Calculated properties

MgAl2O4 (Imma), +2.4% biaxial strain in the (010) plane by PET-OMat-S (machine-learned potential) => V/N 9.9 Å³ per atom [expt.: unstrained MgAl2O4 (Fd-3m): volume = 9.42 Å³/atom (diffraction)]
ordered In0.5Al0.5P (P-4m2), +1% uniaxial strain along [110], other dimensions held by PBE => mean NN distance 2.451 Å, shortest center-to-vertex distance in the P coordination polyhedron 2.414 Å, longest P–neighbour distance in the first coordination sphere 2.562 Å
Al2InGaO6 (P-3m1) by PBEsol => theoretical minimum direct band gap 2.756 eV
CsRbSnFI5 (Imm2) by RPBE (remark: doubtful: it includes the strain energy of another functional's geometry) => E_f -1.19 eV atom⁻¹
Ca3BaS (Pm-3m) by WC (remark: doubtful: it includes the strain energy of another functional's geometry) => E_f -0.66 eV atom⁻¹
Pb2TiSnO6 (Pmm2), +1% biaxial strain in the (001) plane, other dimensions held by B3LYP => theoretical minimum direct band gap 3.336 eV
MgZnO2 (P3m1) by PBEsol => E_f -2.10 eV atom⁻¹
YSc4N5 (R-3m) by r2SCAN => me* 0.22 m0
Ni2CuSn (F-43m), at 3 GPa by LDA => DOS near EF (about ±0.2 eV) 0.519 states/eV per atom, ⟨vF⟩ 6.476 10⁵ m/s
MgLiSn (F-43m) by SCAN => DOS near EF (about ±0.2 eV) 0.408 states/eV per atom, ⟨vF⟩ 8.765 10⁵ m/s
ScAlO3 (R3c), at 6 GPa by PBEsol => V/N 9.5 Å³ per atom [expt.: ScAlO3 (Pnma) at ambient pressure: volume = 9.30 Å³/atom (293 K, diffraction)]
InGa3Te4 (P3m1) by PBEsol+D3(BJ) => DOS near EF (about ±0.2 eV) 0.021 states/eV per atom
A-La2O3, +3% uniaxial strain along [11-20], other dimensions held by MACE-MPA-0 (machine-learned potential) (remark: without LO-TO splitting) => ω_max(Γ) 401 cm^-1 [expt.: unstrained La2O3 (P-3m1): highest zone-centre phonon = 408 cm⁻¹ (single crystal, Raman spectroscopy)]
Ca3VO4 (Pm-3m) by r2SCAN => V/N 12.7 Å³ per atom
Ag9NiSn3 (P31m) by PBE => E_f 0.01 eV atom⁻¹
Sr2CuCoO6 (P4/mmm) by PBEsol => DOS near EF (about ±0.2 eV) 0.651 states/eV per atom, spin polarization near the Fermi level -62.45 %, maximum atom-resolved spin moment 1.852 μB
ordered In0.5Ga0.25Al0.25Sb (R3m) by PET-MAD-S 1.6 (machine-learned potential) => V/N 32.1 Å³ per atom
Ge2SbAlTe5 (P3m1) by PET-OMat-S (machine-learned potential) (remark: doubtful: it includes the strain energy of another functional's geometry) => E_f -0.16 eV atom⁻¹
ZrNbGe2Si2 (C2) by LDA => DOS near EF (about ±0.2 eV) 0.255 states/eV per atom
IrCoAl2 (Fm-3m), +1% uniaxial strain along [111] by PBEsol => V/N 12.6 Å³ per atom
Sc2InN3 (Immm), -2.4% biaxial strain in the (001) plane by RPBE => E(ε) − E(0) 17.76 meV/atom, mean in-plane normal stress in the tension-positive convention -9.835 GPa
Mo3ReS8 (P-6m2), -1.5% biaxial strain in the (0001) plane by PBE+D3(BJ) => net spin moment 0.00 μ_B/atom
CdMn3V4O12 (C2/m) by r2SCAN => maximum atom-resolved spin moment 4.350 μB
ordered Hf0.5Zr0.25Ti0.25O2 (C222), +1.5% biaxial strain in the (001) plane by PBEsol => longest Ti–neighbour distance in the first coordination sphere 2.047 Å, out-of-plane strain ε⊥ for the (001) orientation -1.837 %